Calculated properties

| Compound | Symmetry | Case | Method | Remark | Result | measured |
|---|---|---|---|---|---|---|
| alpha-germanium telluride | - | - | DD-r2SCANH | - | computed band gap 0.68 eV | optical gap 0.5 eV |
| CaCdAg4 | F-43m, No. 216 | - | GGA-PBEsol | without LO-TO splitting | highest Γ-point phonon frequency 239 cm⁻¹ | - |
| Ga3AlP3N | Pm, No. 6 | - | TM | doubtful: the cell isn't fully relaxed | computed band gap 0.15 eV | - |
| KNa2Hg3SbP | R3m | - | GGA-PBEsol | - | near-Fermi-level density of states (DOS, window half-width ≈ 0.2 eV) 0.413 states/eV per atom | - |
| NiCu2Al | P4/mmm | - | vdW-DF3-opt1 | - | near-Fermi-level density of states (DOS, window half-width ≈ 0.2 eV) 0.463 states/eV per atom; ⟨vF⟩ 5.484 10⁵ m/s | - |
| AgC2N3 | Pnma | -1% biaxial strain in the (001) plane | PET-OMat-S+D3(BJ) (machine-learned potential) | - | cell volume per atom 14.5 A^3/atom | unstrained AgC2N3 (Pnma): volume 14.53 Å³/atom (diffraction) |
| InAl3N2P2 | Cm, No. 8 | - | r²SCAN | - | mean distance between the phosphorus site and the 4 closest atoms 2.351 angstrom | - |
| Pt4Pd6LiAu | I4/mmm | - | HSE | without LO-TO splitting | highest Γ-point phonon frequency 324 cm⁻¹ | - |
| TiSn2O6 | P-31m | - | r²SCAN | - | formation energy -2.20 eV per atom | - |
| silicon diselenide | I4/mcm, No. 140 | - | HSE06+D3(BJ) | - | computed band gap 2.36 eV | SiSe2 (phase not stated): band gap 2.4 eV |
| RhGe2 | Fm-3m, No. 225 | on the lattice of RhSn2 | HSE | - | near-Fermi-level density of states (DOS, window half-width ≈ 0.2 eV) 0.395 states/eV per atom; ⟨vF⟩ 8.126 10⁵ m/s | - |
| ZrIn3 | I4/mmm | +2.4% biaxial strain in the (001) plane | HSE | - | computed band gap 0.00 eV | - |